Task: estimate the PBEsol result for Zr2V2SnGe in Imma.
Answer: DOS near E_F (about ±0.4 eV) 0.566 states/eV per atom, highest zone-center phonon frequency of the computed cell 294.4 cm-1 and E_mix (ref. ZrVSn and ZrVGe, both P4/nmm) 29.98 meV atom⁻¹

Q: What does r2SCAN+D3(BJ) give for Li2BaS2 in P-3m1?
A: The cell volume per atom is 22.5 Å^3/atom.

Task: estimate the r2SCAN result for Au3CuCl4 in I-42m.
Answer: cell volume per atom 24.4 Å^3/atom

Task: estimate the PBEsol result for TaAl2 in P4/mmm.
Answer: ρλ figure of merit for c-axis transport 7.704 10⁻¹⁶ Ω m²

Q: What does M06-HF give for InAl3AsSb3 in R3m?
A: The computed lowest direct band-gap energy E_dir is 4.306 eV.

Task: estimate the GW (G0W0 from PBEsol) result for K2SnBr4 in C2/m.
Answer: computed electronic band gap 3.82 eV

Q: What does PBEsol give for K2SnTaO6 in Fm-3m?
A: The VRH Poisson's ratio is 0.262, the polycrystalline longitudinal elastic wave velocity v_l is 6.882 km s⁻¹, the speed of sound (shear waves, polycrystal) is 3.911 km s⁻¹ and the Θ_D (elastic) is 548.1 K.

Task: estimate the HSE06 result for Ag2Al in Cmcm.
Answer: cell volume per atom 16.7 Å^3/atom

Q: What does BEEF-vdW give for rhenium diboride (ReB2) in R-3m ((10-10) biaxial strain, ε = +1.6%)?
A: The cell volume per atom is 9.2 Å^3/atom.
Experimentally, unstrained ReB2 (P63/mmc) has a volume of 9.08 Å³/atom (diffraction).

Task: estimate the PET-MAD-S 1.6 (machine-learned potential) result for Zn6SeTe5 in Pmm2.
Answer: bulk modulus B_0 49 GPa

Task: estimate the PBEsol result for NaRhS2 in R-3m.
Answer: elastic stiffness constant C13 44.60 GPa, elastic stiffness constant C33 79.11 GPa, elastic stiffness constant C44 29.13 GPa, VRH Poisson's ratio 0.286, polycrystalline longitudinal elastic wave velocity v_l 5.152 km s⁻¹ and speed of sound (shear waves, polycrystal) 2.821 km s⁻¹

Task: estimate the LDA result for Ag2ZnSiS3Se in Cm.
Answer: cell volume per atom 20.3 Å^3/atom